DFT results

## Ni<sub>2</sub>PtFe<sub>3</sub> in Pmma
MACE-MPA-0 (machine-learned potential) results
mean atomic volume: 12 A^3/atom

## IrTa in I4<sub>1</sub>/amd
DFT-r2SCAN results
mean atomic volume: 16 A^3/atom
expt.: IrTa (Pmma): volume 15.47 Å³/atom (diffraction)

## GaInHg<sub>4</sub>Ag<sub>2</sub>Se<sub>8</sub> in Pm
DFT-r2SCAN results
mean atomic volume: 28 A^3/atom

## orthorhombic perovskite calcium titanate
DFT-PBEsol results
mean atomic volume: 11 A^3/atom
expt.: volume 11.17 Å³/atom (diffraction)